Computed values

Crystal	Theory	Birefringence	Index of refraction (n)	expt.
wurtzstannite Cu₂ZnGeS₄	r²SCAN, of the electrons alone, at long wavelengths	0.148	2.775	Cu2ZnGeS4 (I-4): refractive index = 2.65 (at 886 nm, variable-angle spectroscopic ellipsometry)